{"formula": "tetragonal Sr2RuNbO6", "sg": "P4/mmm", "case": "uniaxial strain ∥ [001]: +2%", "xc": "DFT (PBEsol)", "length of lattice vector a [Å]": 5.570, "unit cell dimension c [Å]": 4.050, "density [g/cc]": 6.148, "average distance from each atom to its closest neighbor [Å]": 2.135, "shortest Ru–neighbor distance in the first coordination shell [Å]": 1.992, "maximum first-shell bond length around ruthenium [Å]": 2.025}
{"formula": "LaMnSi2", "sg": "Cmcm", "case": "-2% biaxial strain in the (010) plane", "xc": "DFT (PBEsol)", "length of lattice vector a [Å]": 4.025, "unit-cell parameter b [Å]": 17.81, "unit cell dimension c [Å]": 3.912, "density [g/cc]": 5.921, "average distance from each atom to its closest neighbor [Å]": 2.513, "shortest Mn–neighbor distance in the first coordination shell [Å]": 2.328, "experiment": "LaMnSi2 (Cmcm): a = 4.191, b = 17.68, c = 4.073 Å (powder X-ray diffraction, on the paper's own axes)"}
{"formula": "orthorhombic TiNiSi2", "sg": "Pmn21", "case": "(001) plane strained biaxially by +1.6%", "xc": "DFT (PBEsol)", "length of lattice vector a [Å]": 3.845, "unit-cell parameter b [Å]": 5.520, "unit cell dimension c [Å]": 4.891, "density [g/cc]": 5.207, "average distance from each atom to its closest neighbor [Å]": 2.419, "shortest Ni–neighbor distance in the first coordination shell [Å]": 2.378}
{"formula": "CuBi", "sg": "P63/mmc", "xc": "DFT (PBEsol)", "length of lattice vector a [Å]": 4.343, "unit cell dimension c [Å]": 5.091, "density [g/cc]": 10.88, "average distance from each atom to its closest neighbor [Å]": 2.679, "shortest Cu–neighbor distance in the first coordination shell [Å]": 2.545, "maximum first-shell bond length around copper [Å]": 2.812}